Calculations on Pb₂BiNaO₆ [#99] (at the lattice parameters of NaBiZr₂O₆) with mBJ yield an electron effective mass of 0.23 electron masses.
Calculations on TaInB4 [Pmmm] with MACE-MPA-0 (machine-learned potential) yield a volume of 10.2 Å³ per atom.
Calculations on V5B2Si [I4/mcm] with vdW-DF (remark: doubtful: it includes the strain energy of another functional's geometry) yield a formation energy of -0.61 eV per atom.
Calculations on Sn₂CGe [#115] (pressurized to 4 GPa) with PBEsol yield a theoretical band gap of 0.00 eV.
With PBE, we obtain for MoW2O9 [Cmmm] (+3% uniaxial strain along [001]) an energy relative to the unstrained cell of 20.17 meV/atom and a uniaxial stress, positive in tension of 13.70 GPa.
With PBEsol, we obtain for rock-salt ThC [#225] (remark: without LO-TO splitting) a highest zone-center phonon of 222 cm⁻¹.
Calculations on SbSc₃O₆ [#146] with SevenNet-l3i5+D3(BJ) (machine-learned potential) (remark: without LO-TO splitting) yield a highest zone-center phonon of 606 cm⁻¹.
With PBEsol, we obtain for AuLi₂Mg₃ [#164] (ε_biax = -0.75% in the (101̄0) plane) a volume of 17.7 Å³ per atom.
Calculations on Pt₃La [#221] with PBEsol yield a formation energy of -0.81 eV per atom.
With LAK, we obtain for a sheet of SnGePCl (biaxial strain ε∥ = +0.75%) an energy relative to the unstrained cell of 0.459 meV/atom and a mean in-plane stress, positive in tension of 0.417 N/m.
Calculations on FeNa₂O₃ [#36] with PW91 yield a magnetic moment of 0.00 μB per atom.
With SevenNet-0 (machine-learned potential), we obtain for Co3Sn2S2 [R-3m] a formation energy of -0.37 eV per atom.
Calculations on PbAg₂GeS₄ [#40] with PBE yield a density of states within about 0.4 eV of the Fermi level of 0.135 states/eV per atom.
Calculations on Ge₂Sb₂SeTe₄ [#8] (ε_biax = +1.6% in the (001) plane) with PBE yield a theoretical band gap of 0.00 eV. Experimentally, Ge2Sb2SeTe4 (alloy, R-3m) has a band gap of 0.59 eV (film, FTIR reflectance and ellipsometry).
With r2SCAN, we obtain for LaHO2 [P21/m] (-1.5% biaxial strain in the (001) plane) a theoretical smallest direct gap of 4.651 eV.
With vdW-DF2, we obtain for Hg₂Pt [#123] (+3% strain applied along the [110] axis) (remark: doubtful) a mean Fermi velocity of 9.948 10⁵ m/s.
With PBEsol, we obtain for Li2Ca4ZnCd [R-3m] (+3% biaxial strain in the (0001) plane) a theoretical band gap of 0.00 eV.
With optB86b-vdW, we obtain for PdPtRu₃Si₅ [#99] (remark: doubtful) a density of states within about 0.2 eV of the Fermi level of 0.270 states/eV per atom.
With PBE, we obtain for NbWCdKO₆ [#216] a formation energy of -2.03 eV per atom.
With PBEsol, we obtain for Hf₂BiKO₆ [#123] a theoretical band gap of 2.12 eV.
With PBE, we obtain for IrFe₂OsTa₄ [#166] (-2.4% strain applied along the [0001] axis) a magnetic moment of 0.45 μB per atom.
Calculations on BaO [#129] (at the lattice parameters of PbO) with r2SCAN+D3(BJ) yield a hole mass (harmonic mean over directions) of 1.486 m_e.
With LDA, we obtain for Sn₂AlMn₂In [#99] (ferromagnetic (100) planes stacked antiferromagnetically) a magnetic moment of 0.00 μB per atom.
Calculations on Zn₇S₄Se₃ [#160] (ε_biax = +2.4% in the (0001) plane) with Stillinger-Weber (force field) yield an energy relative to the unstrained cell of 9.913 meV/atom and a mean in-plane stress, positive in tension of 3.117 GPa.
With PBEsol, we obtain for VNb₂TaO₁₀ [#38] (ε_biax = +1% in the (100) plane) an energy relative to the unstrained cell of 1.888 meV/atom and a mean in-plane stress, positive in tension of 2.088 GPa.
Calculations on a sheet of Mo₂WS₄TeSe (biaxial strain ε∥ = -1.5%) with PBEsol (remark: doubtful) yield an electron affinity of 3.54 eV.
With PBEsol, we obtain for PtTa₄C₄Sn [#156] (pressurized to 4.5 GPa) a lattice constant a of 3.553 Å, a lattice constant c of 13.91 Å, a density of 11.86 g/cm³, a mean distance to the nearest neighbour of 2.123 Å, a shortest distance from Pt to its first shell of neighbours of 2.509 Å and a longest distance from Pt to its first shell of neighbours of 2.632 Å.
Calculations on InBAsSb [#160] with PET-MAD-S 1.6 (machine-learned potential) (remark: without LO-TO splitting) yield a highest zone-center phonon of 613 cm⁻¹.
Calculations on SnSiO₄ [#51] with SevenNet-0 (machine-learned potential) (remark: without LO-TO splitting) yield a highest zone-center phonon of 1098 cm⁻¹.
With PBE, we obtain for HgBaO₂ [#166] (+0.8% strain applied along the [11̄00] axis) a mean transverse strain of -0.210 %.
Calculations on Cu7In3 [C2] (on the lattice of Ag7In3) with PBE+D3(BJ) yield a density of states within about 0.2 eV of the Fermi level of 0.346 states/eV per atom.
With PBEsol, we obtain for GaInN₂ [#156] (ε_biax = -2.4% in the (0001) plane) a strain normal to the (0001) plane of 1.438 %.